First-principles data

When Sr4TiCoO8 (space group Cmmm) (pressure: 12 GPa) is calculated with DFT-r2SCAN (remark: doubtful: the run may have ended in a false, metastable or unconverged electronic or spin state), the calculated band-gap energy is 0.00 eV.
When Mn2HfTeO8 (space group Cmmm) (ferromagnetically ordered) is calculated with DFT-HSE06 (remark: doubtful: it includes the strain energy of another functional's geometry), the heat of formation is -1.86 eV atom⁻¹.
When D019 Ni3Sn (pressure: 4 GPa) is calculated with DFT-PBEsol, the atomic volume is 12.2 Å^3/atom. Experiment gives Ni3Sn (P63/mmc) at ambient pressure a volume of 12.89 Å³/atom (diffraction).
When Ge2SeTe (space group Pmn21) (+2.4% biaxial strain in the (010) plane) is calculated with DFT-HSE06, the calculated band-gap energy is 1.17 eV.
When CCl3F3Ge (space group C2/m) is calculated with DFT (LDA), the heat of formation is -1.39 eV atom⁻¹.
When coesite (SiO2) (space group C2/c) (-2% (100) biaxial strain) is calculated with DFT-r2SCAN, the calculated band-gap energy is 6.65 eV. In the lab, unstrained SiO2 (phase not stated) shows a band gap of 9.0 eV (indirect).
When Ta2PtNiCu2Al2 (space group P-4m2) is calculated with BEEF-vdW, the heat of formation is -0.31 eV atom⁻¹.
We ran DFT-r2SCAN on LaCu4Sn2 (space group I4/mcm) and found that its heat of formation is -0.29 eV atom⁻¹.
When TaPt2Pd (space group Pmmn) is calculated with DFT-PBEsol, the mean density of states in a window of roughly ±0.2 eV centred on E_F is 0.430 states/eV per atom.
When PbSnS3 (space group Pm-3m) (pressure: 12 GPa) is calculated with DFT (LDA), the Poisson's ratio ν_H in the Hill approximation is 0.329, the longitudinal wave speed c_L in a polycrystal is 5.275 km/s, the speed of sound (shear waves, polycrystal) is 2.663 km/s and the Debye temperature (elastic) is 322.4 K.
We ran DFT-HSE06 on CdZn3SnO6 (space group R3m) and found that its calculated band-gap energy is 1.31 eV.
We ran TASK on Ba4AsS3 (space group Pm-3m) (+3.6% biaxial strain parallel to (111), zero out-of-plane strain) and found that its mean density of states in a window of roughly ±0.2 eV centred on E_F is 0.611 states/eV per atom.
When MnRuRhGa (space group R3m) (pressure: 6 GPa) is calculated with DFT-r2SCAN, the atomic volume is 13.1 Å^3/atom.
We ran r2SCAN+D4 on PN2F5 (space group P1) and found that its heat of formation is -2.08 eV atom⁻¹.
We ran MS0 on MnIrCoPb (space group F-43m) and found that its mean density of states in a window of roughly ±0.2 eV centred on E_F is 0.370 states/eV per atom, its mean Fermi speed is 5.574 10⁵ m/s, its electron spin polarization in an energy window around E_F is 37.09 % and its highest spin magnetic moment among all atomic sites is 3.709 Bohr magnetons.
When CoWO3F2 (space group Cmcm) is calculated with PBE+U, the heat of formation is -2.23 eV atom⁻¹.
We ran DFT-HSE06 on NiAs-type VS (space group P63/mmc) and found that its calculated band-gap energy is 0.00 eV.
We ran DFT-PBEsol on WMoCo3Al3 (space group Pmm2) (remark: doubtful: it relaxed to a cell whose proportions differ from the given one's by over 8%) and found that its atomic volume is 12.9 Å^3/atom.
When Mo2Ru7Co3 (space group Pm) is calculated with DFT-HSE06, the calculated band-gap energy is 0.00 eV.
We ran DFT-PBEsol on Rb2AsGeH (space group P21/m) and found that its calculated smallest direct gap is 0.212 eV.
We ran DFT-PBEsol on LiMgNiPb (space group F-43m) (remark: without LO-TO splitting) and found that its highest optical phonon frequency at Γ is 358 cm-1.
When Nb3TiC2N2 (space group P3m1) is calculated with DFT-r2SCAN, the atomic volume is 10.7 Å^3/atom.
We ran rVV10 on Zr2I5F (space group Amm2) and found that its lowest ω_opt(Γ) (< 0 if imaginary) is 39.14 cm-1.
When Zr2B3 (space group Cmcm) (uniaxially strained by -1% along [001]) is calculated with vdW-DF2, the mean density of states in a window of roughly ±0.2 eV centred on E_F is 0.379 states/eV per atom.